ordered W0.375Mo0.625 (space group Cmm2, #35), +3.6% uniaxial strain along [100], other dimensions held
functional: DFT-PBEsol
density of states N(E) averaged over approximately EF ± 0.2 eV: 0.622 states/eV per atom
total energy per atom referenced to zero strain: 28.70 meV/atom
axial stress under uniaxial loading (tensile positive): 16.19 GPa

CoZnTlF6 (space group P-31c, #163)
functional: PBE+U
total magnetic moment per atom: 0.00 μ_B/atom

ordered SnS0.5Se0.25Te0.25 (space group C2/m, #12), +1% biaxial strain in the (100) plane
functional: DFT-PBEsol
computed band gap Eg: 0.00 eV

ZnSe (space group P6422)
functional: DFT (LDA)
V/N: 19.7 Å3/atom
measured: ZnSe (F-43m): volume = 22.76 Å³/atom (diffraction)